Simulation summary

At the PBEsol level, orthorhombic divanadium phosphide (Pmmn, #59) shows a crystal density of 5.97 g/cm^3 and a total density of states (TDOS) at EF of 0.95 per eV per atom.

At the r2SCAN level, orthorhombic Sc₃ReC₄ (Immm, #71) shows a crystal density of 6.59 g/cm^3, an E_coh per atom of 6.79 eV atom⁻¹ and a total density of states (TDOS) at EF of 0.17 per eV per atom.

At the PBE level, CaMg(TeO3)2 (R3) shows a formation energy per atom of -1.8 eV atom⁻¹.

At the HSE06 level, orthorhombic YInN₂ (Pna2₁, #33) shows a calculated minimum direct energy gap of 2.70 eV.

According to r2SCAN, Ca3InSb3 (Pnma) has a crystal density of 4.59 g/cm^3, a formation energy with respect to competing phases of -4 meV/atom and an E_coh per atom of 3.33 eV atom⁻¹.

According to r2SCAN, tetragonal Mn₂Rh₄PbGe (P4/nmm, #129) has a magnetic moment of 1.1 μB per atom.

According to r2SCAN, LiLuGeO4 (Cmcm) has an atomic volume of 12 Å^3/atom.

At the r2SCAN level, Pd2InGa (P63/mmc) shows an atomic volume of 17 Å^3/atom.

At the rev-vdW-DF2 level, PbIBr (Pnma) shows a formation energy per atom of -0.8 eV atom⁻¹.

Experimentally, KBr (phase not stated) has a band gap of 7.4 eV (from Wannier series limit, n=1 and 2 lines, optical exciton series). According to r2SCAN+rVV10, B2 potassium bromide has a calculated bandgap energy of 4.8 eV.

At the r2SCAN+rVV10 level, hexagonal K₃MoS₃ (P6̄2m, #189) shows a site magnetic moment (max.) of 1.74 Bohr magnetons, a volume magnetization μ0M of 0.00 T and a magnetic energy difference ΔE = E_other − EFM (lowest-energy other order) of -87.6 meV per magnetic atom.

According to r2SCAN, hexagonal Y₂Ru₃Si (P6₃/mmc, #194) has a crystal density of 8.09 g/cm^3, a formation energy with respect to competing phases of 81 meV/atom, an E_coh per atom of 5.82 eV atom⁻¹ and a total density of states (TDOS) at EF of 0.62 per eV per atom.

In experiments on AgGaTe2 (I-42d), the volume is 29.51 Å³/atom (diffraction). At the r2SCAN+rVV10 level, chalcopyrite silver gallium ditelluride shows an atomic volume of 30 Å^3/atom.

At the r2SCAN+U+rVV10 level, monoclinic iron(III) tellurate (P2₁, #4) shows a magnetic moment of 0.0 μB per atom.

According to r2SCAN, trigonal Li₇Pt₂As₃ (P3m1, #156) has a magnetic moment of 0.0 μB per atom.

According to r2SCAN, TiCrBe2 (P4/mmm) has a magnetic moment of 0.4 μB per atom.